## Ni<sub>0.25</sub>Pd<sub>0.75</sub>Si (space group Pnma, orthorhombic), chemically disordered alloy
r2SCAN meta-GGA results
V/N: 14.1 Å^3/atom

## MnIr<sub>0.25</sub>Rh<sub>0.75</sub> (space group Pm-3m, cubic), chemically disordered alloy
r2SCAN meta-GGA results
V/N: 13.9 Å^3/atom

## ZnCdTe (Zn content 50%) (space group P6<sub>3</sub>mc, hexagonal), chemically disordered alloy
r²SCAN+rVV10 results
V/N: 31.2 Å^3/atom

## triclinic Gd<sub>2</sub>Mo<sub>4</sub>O<sub>15</sub> (space group P-1, triclinic)
r2SCAN meta-GGA results
V/N: 15.2 Å^3/atom
measured: volume 15.09 Å³/atom (296 K, diffraction)

## Sr(Ru<sub>0.75</sub>Sb<sub>0.25</sub>)<sub>2</sub>O<sub>6</sub> (space group P-31m, trigonal), chemically disordered alloy
r2SCAN meta-GGA results
V/N: 14.0 Å^3/atom

## GaTaO4 (space group Cmmm)
r2SCAN meta-GGA results
V/N: 10.9 Å^3/atom

## monoclinic Na<sub>2</sub>BiUO<sub>6</sub> (space group P2<sub>1</sub>/c, monoclinic)
r2SCAN meta-GGA results
V/N: 13.9 Å^3/atom

## monoclinic SrSn<sub>2</sub>I<sub>6</sub> (space group C2/m, monoclinic)
r²SCAN+rVV10 results
V/N: 42.5 Å^3/atom

## Au(Al<sub>0.738</sub>Ga<sub>0.262</sub>)<sub>2</sub> (space group Fm-3m, cubic), chemically disordered alloy
r2SCAN meta-GGA results
V/N: 18.2 Å^3/atom

## rhombohedral Mn<sub>3</sub>FeO<sub>8</sub> (space group R-3m, rhombohedral)
r²SCAN+U+rVV10 results
V/N: 10.4 Å^3/atom

## CdSTe (Te content 37.5%) (space group P6<sub>3</sub>mc, hexagonal), chemically disordered alloy
r²SCAN+rVV10 results
V/N: 28.3 Å^3/atom

## tetragonal ScHf<sub>4</sub>N<sub>5</sub> (space group I4/m, tetragonal)
r2SCAN meta-GGA results
V/N: 11.5 Å^3/atom